We ran HSE06+D3 on CaBiS2F (P4/nmm) and found that its heat of formation is -1.93 eV atom⁻¹.
We ran r²SCAN+rVV10 on SmCd$_{2}$Pb (P4/mmm) and found that its heat of formation is -0.45 eV atom⁻¹.
We ran r2SCAN on CeAl$_{4}$ (I4/mmm) and found that its heat of formation is -0.34 eV atom⁻¹. In the lab, CeAl4 (phase not stated) shows a formation enthalpy of -42 kcal/mol (298 K).
We ran r2SCAN on YScZn (P4/nmm) and found that its heat of formation is -0.25 eV atom⁻¹.
When Ca$_{5}$Cu$_{2}$N$_{4}$ (P4/ncc) is calculated with r2SCAN, the heat of formation is -0.80 eV atom⁻¹.
When Ca$_{2}$MnGaO$_{5}$ (Ima2) is calculated with r2SCAN, the heat of formation is -2.66 eV atom⁻¹.
When ThGa$_{2}$ (I4$_{1}$/amd) is calculated with r2SCAN, the heat of formation is -0.74 eV atom⁻¹. Experimentally, it has a formation enthalpy of -165.3 kJ/mol, or -0.5711 eV/atom (298.15 K, high-temperature gallium solution calorimetry).
When FeAl2B2 (P4/mbm) is calculated with r2SCAN, the heat of formation is -0.14 eV atom⁻¹.
When BaPdBi (P$\bar{6}$m2) is calculated with r2SCAN, the heat of formation is -0.85 eV atom⁻¹.
We ran r²SCAN+U on Mg$_{24}$CdZn$_{4}$Ni$_{3}$O$_{32}$ (I4/mmm) and found that its heat of formation is -2.63 eV atom⁻¹.
When RhSn$_{3}$ (Cmce) is calculated with r2SCAN, the heat of formation is -0.27 eV atom⁻¹.
We ran r2SCAN on Pt$_{6}$AlGe (I$\bar{4}$2m) and found that its heat of formation is -0.52 eV atom⁻¹.
We ran r2SCAN on Lu$_{8}$Y$_{7}$MoO$_{18}$(O$_{2}$)$_{7}$ (Cm) and found that its heat of formation is -3.09 eV atom⁻¹.
When BSe2 (P21) (no spin) is calculated with r²SCAN+rVV10, the heat of formation is -0.16 eV atom⁻¹.
When La$_{2}$Zn$_{7}$Ga (P$\bar{4}$m2) is calculated with r2SCAN, the heat of formation is -0.42 eV atom⁻¹.
When Ce$_{2}$Fe$_{12}$Co$_{5}$ (R$\bar{3}$m) is calculated with r2SCAN, the heat of formation is -0.01 eV atom⁻¹.
We ran r2SCAN on Tutton salt Cs$_{2}$Mg(SeO$_{4}$)$_{2}$·6H$_{2}$O and found that its heat of formation is -1.28 eV atom⁻¹.
We ran r2SCAN on hcp Zr (spin-paired calculation) and found that its heat of formation is 0.01 eV atom⁻¹.
We ran r2SCAN on Zr$_{3}$TaSe$_{8}$ (R$\bar{3}$m) and found that its heat of formation is -1.38 eV atom⁻¹.
When orthorhombic ZnSb is calculated with r2SCAN, the heat of formation is -0.07 eV atom⁻¹. As measured, it has a formation enthalpy of -14.6 kJ/mol, or -0.0757 eV/atom.
When Lu$_{15}$BiO$_{16}$Se$_{8}$ (Cm) is calculated with r²SCANh, the heat of formation is -3.23 eV atom⁻¹.
When Nb$_{5}$Si$_{3}$B (P6$_{3}$/mcm) is calculated with PBEsol, the heat of formation is -0.77 eV atom⁻¹.
We ran PBEsol on GaPb$_{2}$Sb (I$\bar{4}$2d) and found that its heat of formation is 0.20 eV atom⁻¹.
When Ca$_{3}$Pd$_{4}$As$_{4}$ (Immm) is calculated with r2SCAN, the heat of formation is -0.96 eV atom⁻¹.